compound, space group, system, theory, result, observed
KSrCO3F, P-6m2, -, DFT-HSE06, theoretical E_g (direct) 5.91 eV, "optical gap = 6.36 eV (single crystal, UV transmission cut-off wavelength)"
Ti-Sn compound Ti4Sn, Imma, -, DFT-r2SCAN, formation energy per atom -0.23 eV per atom, -
LiPtBi, F-43m, -, DFT-r2SCAN, cell volume per atom 21.1 Å^3/atom, -
GeSbSe, C2/m, (100) surface, r2SCAN+rVV10, γ_surf 0.19 J/m², -